{"compound": "NaLiYScSeS₃", "space_group": "R3m, no. 160", "method": "HSE06", "calculated Eg [eV]": 2.40}
{"compound": "ScMg3Al5C6", "space_group": "Cm", "method": "r2SCANh", "total (electronic + ionic) dielectric constant": 25.3}
{"compound": "Ca2Pb", "space_group": "Pnma", "method": "r2SCAN", "formation energy from the elements [eV per atom]": -0.72, "expt.": "formation enthalpy -215.6 kJ/mol"}
{"compound": "La₄Ir₆O₁₉", "space_group": "I23, no. 197", "system": "wavelength: 633, thickness: 10", "method": "r2SCAN, from the optical spectrum", "intraband plasma frequency [eV]": 0.52}
{"compound": "Ru₂Be₃Ge", "space_group": "P4/mmm, no. 123", "method": "PBEsol", "volume per atom [A^3/atom]": 11.0}
{"compound": "MgCr2O4", "space_group": "Fd-3m", "system": "temperature: 600", "method": "Boltzmann equation in the hybrid HSE06", "remark": "without scattering by spins", "average lattice thermal conductivity at 600 K from the Boltzmann transport equation (HSE06) [W/(m·K)]": 24.56, "HSE06 Boltzmann-transport lattice thermal conductivity κl along the poorest-conducting direction at 600 K [W/(m·K)]": 24.56, "κL anisotropy (max/min) at 600 K from the HSE06 phonon BTE": 1.00}
{"compound": "FeO", "space_group": "Immm, no. 71", "method": "r2SCAN+U", "remark": "the magnetic order is undecided", "maximum local magnetic moment [μ_B]": 3.45, "saturation magnetization [T]": 0.00, "expt.": "FeO (Fm-3m): ordered moment 4.03 μB (for Fe, for the composition Fe₀.₉₉O, at 8 K, by neutron diffraction, on a powder)"}
{"compound": "Be₂SiTe₄", "space_group": "I-42m, no. 121", "system": "temperature: 300", "method": "r2SCAN+rVV10", "lattice thermal conductivity along the most conductive direction at room temperature (BTE, r2SCAN) [W/(m·K)]": 4.20, "r2SCAN-BTE orientationally averaged lattice thermal conductivity at room temperature in the isotopically pure limit [W/(m·K)]": 3.22, "4-phonon to total scattering rate ratio for heat-carrying modes (phonon BTE, r2SCAN, 300 K) [%]": 7.4, "thermal-conductivity-weighted median phonon mean free path at room temperature from r2SCAN BTE calculations [nm]": 20.8, "BTE-calculated LTC along the a axis at room temperature using r2SCAN [W/(m·K)]": 4.20, "lattice thermal cond. κ_latt ∥ b (T = 300 K, r2SCAN, Boltzmann eq.) [W/(m·K)]": 4.20}
{"compound": "MgRu₂Ir₃", "space_group": "P4mm, no. 99", "method": "r2SCAN", "modulus of elasticity in shear [GPa]": 155, "elastic modulus [GPa]": 387}
{"compound": "Na₂PbNiO₄", "space_group": "C2/m, no. 12", "method": "r2SCAN+U", "remark": "the magnetic order is undecided", "maximum local magnetic moment [μ_B]": 1.71, "saturation magnetization [T]": 0.00, "energy of the lowest non-ferromagnetic order relative to the ferromagnetic state [meV per magnetic atom]": -1}
{"compound": "Ba₆HgMn₄O₁₅", "space_group": "R32, no. 155", "system": "temperature: 300", "method": "Boltzmann equation in PET-OMat, on a structure that the potential relaxed and DFT didn't", "mean lattice thermal conductivity κL at room temperature (BTE, machine learning potential) [W/(m·K)]": 1.15, "highest principal lattice thermal conductivity at room temperature from the Peierls–Boltzmann equation with a machine-learned force field [W/(m·K)]": 1.57, "κL along the lowest-κ direction at room temperature (MLIP, BTE) [W/(m·K)]": 0.94, "lattice thermal conductivity anisotropy ratio κ_max/κ_min at room temperature (BTE, machine-learned potential)": 1.67, "direction-averaged LTC in the isotopically pure limit at room temperature (MLP-based phonon BTE) [W/(m·K)]": 1.15, "MLIP-predicted mean relative line width of the phonon modes at room temperature from the Peierls-Boltzmann equation [%]": 5.04}
{"compound": "Sr₄GeSiB₄O₁₄", "space_group": "P1, no. 1", "method": "r2SCAN", "formation energy from the elements [eV per atom]": -2.90}
{"compound": "CuAu-ordered CuAlSe2", "space_group": "P-4m2", "system": "(001) surface", "method": "r2SCAN", "remark": "may be polar", "surface energy per unit area [J m⁻²]": 1.28}
{"compound": "MoH₂", "space_group": "Fm-3m, no. 225", "system": "spin-orbit: if heavy", "method": "linear response in r2SCAN", "electron-phonon coupling constant": 0.98}
{"compound": "Na3Ag2AuS3", "space_group": "Cmcm", "method": "r2SCAN, of the electrons alone, at long wavelengths", "refractive index": 2.006, "optical anisotropy Δn": 0.706}
{"compound": "BaGa₂SnO₆", "space_group": "P6₃/m, no. 176", "method": "HSE06", "net magnetic moment μ [μB/atom]": 0.00}
{"compound": "Zn₂HfTiN₄", "space_group": "Pmn2₁, no. 31", "method": "r2SCAN", "modulus of elasticity in shear [GPa]": 56, "elastic modulus [GPa]": 151}
{"compound": "2H-CuCoO₂", "system": "nonmagnetic calculation", "method": "r2SCAN+U", "mass per unit volume [g cm⁻³]": 6.52}
{"compound": "NaScSe", "space_group": "P4/nmm, no. 129", "method": "r2SCAN+rVV10, from the Fermi surface", "average Drude plasma frequency [eV]": 1.88}
{"compound": "AlSiCN", "space_group": "R3m, no. 160", "method": "QSGW with the vertex", "fundamental gap from vertex-corrected quasiparticle self-consistent GW [eV]": 3.44, "lowest direct QP bandgap (QSGW incl. vertex correction) [eV]": 4.19}
{"compound": "TaO(AsO₄)", "space_group": "C2, no. 5", "method": "r2SCANh", "calculated Eg^dir [eV]": 5.41, "mass per unit volume [g cm⁻³]": 6.45, "formation energy ΔEcp relative to the most competing phases [meV per atom]": 24}
{"compound": "chalcopyrite ZnSiAs₂", "space_group": "I-42d, no. 122", "method": "DD-r2SCANH with spin-orbit coupling", "calculated Eg [eV]": 1.75, "expt.": "band gap 1.7 eV (chalcopyrite, 300 K, direct)"}
{"compound": "(210) RuBe₃ surface", "space_group": "Pnma, no. 62", "method": "r2SCAN", "surface energy per unit area [J m⁻²]": 2.56}
{"compound": "Ca₃HgTi₄O₁₂", "space_group": "P4₂mc, no. 105", "method": "r2SCANh", "calculated Eg^dir [eV]": 2.83, "bandgap calculated with spin–orbit coupling (SOC) [eV]": 2.78, "mass per unit volume [g cm⁻³]": 5.25, "formation energy ΔEcp relative to the most competing phases [meV per atom]": 19}
{"compound": "HgBe₄Te₂Se₂", "space_group": "P3m1, no. 156", "method": "HSE06", "calculated Eg [eV]": 1.08}
{"compound": "zinc-blende LiF", "method": "r2SCAN+rVV10", "modulus of elasticity in shear [GPa]": 21, "elastic modulus [GPa]": 57, "expt.": "LiF (Fm-3m): shear modulus 45 GPa, Young's modulus 110 GPa"}
{"compound": "InAl2Sb3", "space_group": "P-4m2", "method": "r2SCAN+rVV10", "modulus of elasticity in shear [GPa]": 28, "elastic modulus [GPa]": 72}
{"compound": "Zr₃Si₂", "space_group": "P4/mbm, no. 127", "system": "spin-orbit: if heavy", "method": "phonons alone in r2SCAN, at 300 K", "resistivity due to phonon scattering at room temperature, calculated with the r2SCAN functional and any correction for spin-orbit interaction [μΩ-cm]": 34.14, "electronic mean free path ℓ at room temperature from r²SCAN, with any spin–orbit coupling correction included [nm]": 4.7}
{"compound": "PbAs2Te4", "space_group": "C2/m", "system": "(100) surface", "method": "r2SCAN+rVV10", "remark": "perhaps lowered by a distortion", "surface energy per unit area [J m⁻²]": 0.30}
{"compound": "InGa2Ta3N8", "space_group": "R-3m", "method": "r2SCANh", "formation energy from the elements [eV per atom]": -0.76}
{"compound": "Co4Sn6Te3S3", "space_group": "R-3", "system": "temperature: 300", "method": "r2SCAN", "lattice thermal conductivity along the most conductive direction at room temperature (BTE, r2SCAN) [W/(m·K)]": 1.31, "r2SCAN-BTE orientationally averaged lattice thermal conductivity at room temperature in the isotopically pure limit [W/(m·K)]": 1.32, "4-phonon to total scattering rate ratio for heat-carrying modes (phonon BTE, r2SCAN, 300 K) [%]": 18.0, "thermal-conductivity-weighted median phonon mean free path at room temperature from r2SCAN BTE calculations [nm]": 26.4, "BTE-calculated LTC along the a axis at room temperature using r2SCAN [W/(m·K)]": 1.29, "lattice thermal cond. κ_latt ∥ b (T = 300 K, r2SCAN, Boltzmann eq.) [W/(m·K)]": 1.29}
{"compound": "(112) LaNiSi surface", "space_group": "I4₁md, no. 109", "system": "nonmagnetic calculation", "method": "r2SCAN", "surface energy per unit area [J m⁻²]": 1.11}